Calculated properties

We ran DSH on magnesium zinc cadmium oxide (Mg2ZnCdO4) in No. 82 and found that its calculated bandgap is 4.54 eV.
When BaSrBi2O2S3 in No. 8 is calculated with AM05, the calculated bandgap is 1.62 eV.
We ran DFT-r2SCAN on Sc3In3HfSe8 in R-3m and found that its calculated bandgap is 0.23 eV.
In the lab, ZrS2 (P-3m1) shows a band gap of 1.7 eV. When ZrS2 in C2/m is calculated with HSE12, the calculated bandgap is 2.08 eV.
When Pt3STe3Se2 in R3 is calculated with r²SCAN+D3(BJ), the calculated bandgap is 0.00 eV.
When AgCdAsO4 in No. 82 (at the lattice parameters of AgZnAsO4) is calculated with M06, the calculated bandgap is 3.03 eV.
We ran DD-r²SCANH on Hg2Zn4TeSSe4 in C2 (+2.4% shear strain between [100] and [010]) and found that its calculated bandgap is 1.42 eV.
Experimentally, MgO2 (Pa-3) has an optical gap of 4.41 eV (nanostructure, UV-Vis absorption). We ran DFT-HSE06 on MgO2 in Pa-3 (-1.5% biaxial strain in the (001) plane) and found that its calculated bandgap is 6.39 eV.
When CdInPS in R3m (+1.2% uniaxial strain along [0001]) is calculated with DFT-PBEsol, the calculated bandgap is 0.58 eV.
When CsAcTeSe in No. 160 (under uniaxial strain of -1% in the [11-20] direction) is calculated with DFT-HSE06, the calculated bandgap is 2.71 eV.
When yttrium silver nickel germanide (YAgNiGe2) in No. 119 is calculated with HSE03, the calculated bandgap is 0.00 eV.
When cesium silver gold telluride (Cs2AgAuTe2) in No. 187 (under uniaxial strain of -0.5% in the [0001] direction) is calculated with DFT-HSE06, the calculated bandgap is 0.29 eV.
When cesium rubidium zinc selenide (CsRbZnSe) in No. 216 is calculated with revM11, the calculated bandgap is 6.77 eV.
We ran DFT-HSE06 on LaBi2O4Br in P4/mmm (-1.6% uniaxial strain along [100]) and found that its calculated bandgap is 2.07 eV.
We ran HISS on Mg2Zn3S2Se3 in No. 160 and found that its calculated bandgap is 3.25 eV.
We ran DFT (LDA) on Cd3Zn2Se2Te3 in Imm2 (-2% biaxial strain in the (010) plane) and found that its calculated bandgap is 0.49 eV.